Calculated properties

triclinic LuYBa2O5 in No. 1 | DFT-PBEsol (remark: doubtful) | harmonic mean of the directional hole effective masses: 0.907 m0
orthorhombic InMg2NaSe2S2 in No. 42 | DFT-HSE06 | D_calc: 3.212 g/cm^3 | mean nearest-neighbour (NN) spacing: 2.533 angstrom | unit-cell edge length a: 8.511 angstrom | lattice constant b: 8.715 angstrom | cell parameter along the c axis: 11.39 angstrom | mean separation ⟨d⟩ between selenium and its 4 closest neighbors: 2.636 angstrom
orthorhombic B3AlP3As in No. 25 | PET-OMat-S (machine-learned potential) | Θ_D (elastic): 689.3 K
Li3AgGe2O6 in P21 | PBEsol+D3(BJ) (remark: doubtful: it includes the strain energy of another functional's geometry) | heat of formation: -1.65 eV per atom
t-ZrO2, uniaxially strained by +3% along [100] | TM | total energy per atom referenced to zero strain: 6.801 meV/atom | uniaxial stress (+ tensile, − compressive): 6.464 GPa
tetragonal Ag3ScLa2 in No. 123 | DFT-PBEsol (remark: without LO-TO splitting) | ω_max(Γ): 179 cm^-1
tetragonal GaIn in No. 123, cell parameters taken from InSn | AM05 (remark: doubtful) | ⟨v_F⟩: 12.24 10⁵ m/s
trigonal MgRbSbBr6 in No. 149 | DFT-HSE06 | heat of formation: -1.33 eV per atom
tetragonal Ca2SrNSb in No. 123 | PET-MAD-S 1.6+D3(BJ) (machine-learned potential) | lowest optical phonon frequency at Γ (imaginary shown as negative): 84.54 cm^-1
trigonal NiPb2F6 in No. 147, cell parameters taken from Sn2NiF6 | DFT (LDA) | maximum local spin moment: 1.618 μ_B
CaCu2Al in P63/mmc | WC | cell volume per atom: 18.7 Å3/atom
MoPdGe in P-62m | DFT-PBEsol | average DOS within approximately ±0.2 eV of the Fermi level: 0.830 states/eV per atom | G_VRH: 77.95 GPa | Hill-averaged Young's modulus: 208.8 GPa | c11: 317.4 GPa | c12: 158.9 GPa | c13: 183.2 GPa
LiNbO3-type ZnTiO3 in R3c | HISS | cell volume per atom: 10.1 Å3/atom
tetragonal InRbF2Cl2 in No. 123 | PET-MAD-S 1.6 (machine-learned potential) | cell volume per atom: 24.2 Å3/atom
cubic Hf3N4, uniaxially strained by -1.5% along [110] | DFT-PBEsol | cell volume per atom: 10.4 Å3/atom [expt.: unstrained Hf3N4 (I-43d): volume = 10.75 Å³/atom (diffraction)]
tetragonal Pd2Ti in No. 139, uniaxially strained by +2% along [100] | PET-OMAD-S (machine-learned potential) | total energy per atom referenced to zero strain: -0.808 meV/atom | uniaxial stress (+ tensile, − compressive): -0.783 GPa
half-Heusler SnCuMg | PET-OMat-S (machine-learned potential) | heat of formation: -0.19 eV per atom
Cd3MgS3Se in R3m | PET-OMat-S (machine-learned potential) | lowest optical phonon frequency at Γ (imaginary shown as negative): 50.38 cm^-1 | κ_l,avg (300 K): 6.965 W/m-K | κ_L (⊥ c, 300 K): 6.761 W/m-K | lattice thermal conductivity κ_L along c at room temperature: 7.373 W/m-K | mean κ_lat of the monoisotopic crystal at room temperature: 7.152 W/m-K
tetragonal Ru2MoW3 in No. 123 | HSE12s | cell volume per atom: 14.9 Å3/atom
GeSi11 in P-4m2 | DFT-r2SCAN (remark: without LO-TO splitting) | ω_max(Γ): 514 cm^-1
orthorhombic Zr2CB in No. 51 | DFT-PBEsol | lowest optical phonon frequency at Γ (imaginary shown as negative): 84.93 cm^-1
tetragonal Pb3GaHf2 in No. 115, at 3 GPa | DFT-HSE06 | average DOS within approximately ±0.2 eV of the Fermi level: 0.556 states/eV per atom
In3GaAlN5 in R3m | DFT-HSE06 | cell volume per atom: 13.6 Å3/atom
tetragonal Ni2RuCo3Sc6 in No. 107 | DFT (LDA) | average DOS within approximately ±0.4 eV of the Fermi level: 0.594 states/eV per atom | spin polarization near the Fermi level: 0.50 % | maximum local spin moment: 0.079 μ_B
MgCdSi2SbAs3 in P1 | DFT-r2SCAN | cell volume per atom: 25.2 Å3/atom
Ti2Rh in I4/mmm, -3.6% biaxial strain in the (001) plane | DFT-r2SCAN | ⟨v_F⟩: 4.751 10⁵ m/s | total energy per atom referenced to zero strain: 38.19 meV/atom | ⟨σ_∥⟩ (tension positive): -11.06 GPa
monoclinic CdSrBaB2O6 in No. 8 | DFT (LDA) | cell volume per atom: 12.4 Å3/atom
Sr2ZnPAs in P21/m | r²SCAN+D3(BJ) | cell volume per atom: 27.2 Å3/atom
cubic AlNiMoW in No. 216 | DFT-r2SCAN | theoretical band gap E_g: 0.00 eV
hexagonal Ga4SrBa3Si4 in No. 187 | DFT-HSE06 | cell volume per atom: 26.1 Å3/atom
PdAu2Sn4 in R-3m, +3% uniaxial strain along [0001], other dimensions held | PET-MAD-S 1.6 (machine-learned potential) | total energy per atom referenced to zero strain: 8.316 meV/atom | uniaxial stress (+ tensile, − compressive): 3.635 GPa
SrBa in Pm-3m | DFT (LDA) | cell volume per atom: 51.4 Å3/atom